Formula & Space group & System & experiment & Method & Remark & Result \\
\hline
K$_{2}$Si$_{2}$O$_{5}$ & I4$_{1}$/a, No. 88 & - & K2Si2O5 (phase not stated): formation enthalpy -593.5 kcal/mol, or -2.8596 eV/atom (298 K, crystalline, from the elements) & MACE-MPA-0 (machine-learned potential) & - & formation energy from the elements -2.68 eV/atom \\
TiZr$_{2}$Ta$_{5}$Si$_{4}$ & Cmm2, No. 35 & -3% uniaxial strain along [010] & - & PBEsol & - & electronic DOS in a window of about ±0.4 eV centered on the Fermi energy 0.581 states/eV per atom; uniaxial stress (+ tensile, − compressive) -9.690 GPa \\
PdCo$_{2}$P$_{2}$O$_{8}$ & P2$_{1}$/c, No. 14 & - & - & r2SCAN & - & net magnetic moment μ 0.61 μ_B/atom \\
WSiC$_{2}$ & P3m1, No. 156 & - & - & r2SCAN & - & electronic DOS in a window of about ±0.2 eV centered on the Fermi energy 0.367 states/eV per atom \\
YLuO$_{3}$ & P3m1, No. 156 & - & - & SevenNet-l3i5+D3(BJ) (machine-learned potential) & - & lowest zone-centre optic mode frequency (negative when imaginary) 115.9 1/cm \\
wurtzite AlSb & - & - & AlSb (F-43m): volume 28.86 Å³/atom (diffraction) & RPBE+D3 & - & volume per atom 29.6 Å³ per atom \\
Rb$_{4}$GaVF$_{12}$ & P$\bar{3}$m1, No. 164 & - & - & PBEsol & doubtful & harmonic average of the effective mass of holes over crystal directions 6.411 m_e \\
SnSi$_{3}$O$_{8}$ & P2/m, No. 10 & - & - & PBEsol & - & average distance from the Sn site to its 6 nearest neighbors 2.019 Å \\
SnSi$_{5}$C$_{6}$ & P3m1, No. 156 & +2.4% biaxial strain in the (0001) plane & - & PBE & - & conduction-band effective mass 0.40 m_e \\
Zr$_{2}$TiSiO$_{8}$ & I$\bar{4}$m2, No. 119 & - & - & mBJ & - & calculated minimum direct band gap 4.546 eV \\
I & Fmmm, No. 69 & at 2 GPa & - & r2SCAN+rVV10 & - & electronic DOS in a window of about ±0.4 eV centered on the Fermi energy 0.476 states/eV per atom \\
YSc2InN4 & I-4m2 & - & - & PBE & - & volume per atom 12.8 Å³ per atom \\
ScAlO$_{3}$ & R32, No. 155 & +0.5% uniaxial strain along [0001] & - & rigid-ion Morse (force field) & - & E(ε) − E(0) 0.230 meV per atom; uniaxial stress (+ tensile, − compressive) 1.455 GPa \\
Hg$_{3}$ZnTe$_{4}$ & P$\bar{4}$m2, No. 115 & +2.4% biaxial strain in the (001) plane & - & PET-OMAD-S (machine-learned potential) & - & lowest zone-centre optic mode frequency (negative when imaginary) 11.35 1/cm \\
Mg$_{5}$Cd$_{3}$S$_{8}$ & P222, No. 16 & - & - & PBE & doubtful: it includes the strain energy of another functional's geometry & formation energy from the elements -1.14 eV/atom \\
LiTi3Se6 & P-3m1 & +1.2% biaxial strain in the (0001) plane & - & PBE+D3(BJ) & - & unit-cell parameter a 3.556 Å; c lattice constant 18.00 Å; ρ 5.260 g/cm³; average nearest-neighbor distance 2.564 Å; minimum distance from Ti to its nearest neighbors 2.540 Å; longest Ti bond length in the first coordination shell 2.597 Å \\